Formula, Space group, System, Theory, Volume [Å³/atom], experiment
ZnGeSe₂, P4mm, -, r2SCAN+rVV10, 24, -
rutile SnO2, P42/mnm, -, CHGNet 0.3.0+D3(BJ) (machine-learned potential), 12, volume 11.92 Å³/atom (diffraction)
Ni3Ag3Sn2, Pmm2, +1.6% uniaxial strain along [001], PBE, 16, -
B1 CdS, -, -, LDA, 20, CdS (F-43m): volume 24.81 Å³/atom (diffraction)
Ti₃Ta₂Ru₄Cu, P4mm, -, PBEsol, 15, -
4H-SiC, P63mc, started as P63mc, r2SCAN, 10, SiC (R3m): volume 10.35 Å³/atom (diffraction)
Si3C2Ge, P3m1, at 6 GPa, PET-MAD-S 1.6 (machine-learned potential), 12, -
zinc-blende InSb, F-43m, +2% uniaxial strain along [001], PBE+D3(BJ), 35, unstrained InSb (F-43m): volume 34.12 Å³/atom (diffraction)
rock salt LiCl, Fm3̄m, +2% uniaxial strain along [111], BLYP, 18, unstrained LiCl (Fm-3m): volume 17.00 Å³/atom (diffraction)
Mo₃IrO₈, R3̄, -, PBE, 10, -
TiCoPtAl, P4mm, -, SevenNet-l3i5 (machine-learned potential), 14, -
NaInClI, P4/mmm, -, PBEsol, 33, -